First-principles data

DFT-HSE06 predicts that YGa3 (Pm-3m) has a DOS within ~0.4 eV of E_F of 0.375 states/eV per atom. DD-r2SCANH gives MgS (F4̄3m, #216) a calculated band-gap energy of 5.69 eV. MACE-MPA-0 (machine-learned potential) predicts that PdB (I4₁/amd, #141) has a V/N of 10.5 A^3/atom. DFT-HSE06 gives Ga₂PN (Pmc2₁, #26) a K_0 of 127 GPa. SevenNet-0 (machine-learned potential) gives Zr₅VC₆ (C2/m, #12) a lowest ω_opt(Γ) (< 0 if imaginary) of 142.1 cm-1. MACE-MPA-0 (machine-learned potential) predicts that TaRuCoCu (Pmmm, #47) has a K_0 of 247 GPa. revPBE0 gives HfGeSeTe₃ (Cmc2₁, #36) (at 6 GPa) a calculated band-gap energy of 0.96 eV. HSE12 predicts that Li₂MgSnTe₄ (I4̄, #82) (remark: doubtful) has an average electron effective mass of 0.46 m_e. PET-OMAD-S (machine-learned potential) gives Hg2GeTe4 (I-42m) a single-crystal elastic constant C44 of 16.13 GPa, a ν_VRH of 0.306, a speed of sound (longitudinal, polycrystalline) of 2.223 km/s, a transverse sound velocity v_t of the polycrystalline aggregate of 1.176 km/s and an elastic Debye temperature θ_D of 121.3 K. rMS-RPBEl predicts that ZnMn2TiO6 (R3) (+0.75% biaxial strain in the (0001) plane) has a magnetization M of 0.20 μB/atom. DFT-r2SCAN gives Ba₄BiO₆ (R3̄c, #167) a DOS within ~0.4 eV of E_F of 0.235 states/eV per atom. DFT-PBEsol gives Mn₅Pt (Cmmm, #65) a calculated band-gap energy of 0.00 eV. DFT-HSE06 gives Nb₂WMoO₈ (Cmmm, #65) a largest local spin magnetic moment μ_spin of 2.176 Bohr magnetons. DFT-PBEsol gives Zn3SSe2 (P3m1) a V/N of 21.4 A^3/atom. PET-OMat-S (machine-learned potential) gives NbNi₅Mo₆ (Immm, #71) a ΔH_f of 0.18 eV per atom. DFT-HSE06 gives In₃Al₂B₃P₈ (P222, #16) a calculated band-gap energy of 1.25 eV. OFR2 predicts that HfMo₂Se₈ (P3̄m1, #164) has a directionally averaged hole effective mass (harmonic mean) of 0.517 m_e. SevenNet-l3i5 (machine-learned potential) gives Pb4CaTe5 (R-3m) (remark: without LO-TO splitting) a highest optical phonon frequency at Γ of 149 cm-1. DFT-HSE06 predicts that RhMnNi₂Se₈ (C2/m, #12) (at 1 GPa) (remark: not the ground state) has a DOS within ~0.4 eV of E_F of 0.250 states/eV per atom, a spin polarisation in the vicinity of the Fermi level of 37.95 % and a largest local spin magnetic moment μ_spin of 3.658 Bohr magnetons. DFT (LDA) gives Hf2VS2Se4 (P-3m1) (+0.8% uniaxial strain along [0001]) a DOS within ~0.2 eV of E_F of 0.257 states/eV per atom, a spin polarisation in the vicinity of the Fermi level of 65.72 % and a largest local spin magnetic moment μ_spin of 1.119 Bohr magnetons. DFT-HSE06 gives Ta₉Cu (Cmmm, #65) a DOS within ~0.2 eV of E_F of 0.852 states/eV per atom. HSE12s predicts that WAl₄ (I4/m, #87) has a DOS within ~0.2 eV of E_F of 0.387 states/eV per atom. PET-OMAD-S (machine-learned potential) gives ordered AlAs₀.₈Sb₀.₂ (I4̄, #82) a G_H of 35.23 GPa, an aggregate Young's modulus Y (VRH) of 89.07 GPa, a single-crystal elastic constant C11 of 102.6 GPa, a single-crystal elastic constant C12 of 39.10 GPa, a single-crystal elastic constant C13 of 47.32 GPa and a single-crystal elastic constant C33 of 94.08 GPa. sX-LDA gives TlCdCrI₆ (P312, #149) a magnetization M of 0.33 μB/atom. r2SCAN+rVV10 predicts that In3BN3Sb (P3m1) has a ΔH_f of 0.10 eV per atom. LDA+SOC gives TiMnAs (P-62m) (spins up-up-down) a largest local spin magnetic moment μ_spin of 1.021 Bohr magnetons and a highest atom-resolved orbital moment m_L in absolute value of 0.008 Bohr magnetons. DFT-r2SCAN gives Sn₅C₄O (Immm, #71) (ε_biax = +3% in the (001) plane, all other strains zero) a DOS within ~0.2 eV of E_F of 0.156 states/eV per atom and an average in-plane normal stress (+ tensile, − compressive) of 9.651 GPa. evGW0@PBEsol predicts that TlCu₂InCl₆ (R3̄, #148) has a calculated smallest direct gap of 3.306 eV. DFT-HSE06 predicts that Zr₂SnC MAX phase (P6₃/mmc, #194) has a V/N of 17.9 A^3/atom. DFT-r2SCAN gives TiRh (P4/mmm, #123) (+1.5% [001] uniaxial strain) a V/N of 14.8 A^3/atom. As measured, unstrained TiRh (P4/mmm) has a volume of 14.60 Å³/atom (diffraction). DFT-r2SCAN predicts that ordered Ta₀.₅Nb₀.₅W₃ (Amm2, #38) has a DOS within ~0.4 eV of E_F of 0.386 states/eV per atom and a ΔE vs. P4/mmm order of 0.110 meV/atom. HSE06+D3 predicts that C₆H₄ClNO₂ (P1̄, #2) (at 1.5 GPa) has a V/N of 10.2 A^3/atom. Experiment gives C6H4ClNO2 (P-1) at ambient pressure a volume of 11.04 Å³/atom (90 K, diffraction).